Simulation summary

With HSE06, we obtain for Ag$_2$HgO$_2$ (C2/m) a calculated bandgap energy of 1.5 eV. Calculations on BaCuSi2O6 (I4/mmm) with r2SCAN+rVV10 yield a net magnetization of 0.0 μ_B/atom. Calculations on NaMnCl$_4$ (P2$_1$/c) with a test of r2SCAN+U's magnetic order (no splitting calculated) yield an average altermagnetic spin splitting (HSE06) of 0.000 eV. With r2SCAN+U, we obtain for V$_2$O$_3$ (P-1) a formation enthalpy of -2.3 eV/atom. Measurements on V2O3 (karelianite, R-3c) find a formation enthalpy of -1226 kJ/mol (298 K). With r2SCAN, we obtain for CdCsSbSe3 (Ama2) an atomic volume of 34 Å^3/atom. Calculations on Rb$_3$Mo$_2$Cl$_9$ (P-3m1) with r2SCAN+U yield an atomic volume of 28 Å^3/atom. When Rb3Mo2Cl9 (P63/mmc) is measured, the volume is 27.00 Å³/atom (diffraction). Calculations on TiP$_2$S$_6$ (R3) with r2SCAN+rVV10 yield a formation enthalpy of -0.7 eV/atom. With r2SCAN, we obtain for KSbO$_3$ (I2$_1$3) a net magnetization of 0.0 μ_B/atom. With PBE, we obtain for GdLu$_3$S$_6$ (R3) a net magnetization of 0.7 μ_B/atom. With r2SCAN, we obtain for Li$_7$NH$_4$ (I4/mmm) an atomic volume of 9 Å^3/atom. With PBE, we obtain for ilmenite-type NaNbO3 (R-3) a mass per unit volume of 4.10 g/cm3, an energy above the convex hull of competing phases of -64 meV/atom and a cohesive energy per atom of 6.01 eV/atom. Experimentally, NaNbO3 (orthorhombic, Pbcm) has a density of 4.55 g/cm³. Calculations on Sr$_2$CoFeO$_6$ (I4/mmm) with r2SCAN yield a largest atom-resolved magnetic moment of 2.84 Bohr magnetons, a spontaneous magnetization of 0.67 T, a Fermi-level spin polarization magnitude of 49 % and an energy change from FM to the most stable non-FM ordering of 21 meV per magnetic atom. Experimentally, SrFe0.5Co0.5O3 (alloy, Pm-3m) has a saturation moment per atom of 0.604 μB. Calculations on RbCuWS$_4$ (I-4) with r2SCAN+rVV10 yield a bulk modulus of 24 GPa. With r2SCAN, we obtain for CaZrN$_2$ (R-3m) (spin-restricted) an atomic volume of 13 Å^3/atom. With r2SCAN, we obtain for LuPt2Al (P63/mmc) a net magnetization of 0.0 μ_B/atom. With r2SCAN, we obtain for C15b ZrCu$_5$ a calculated bandgap energy of 0.0 eV.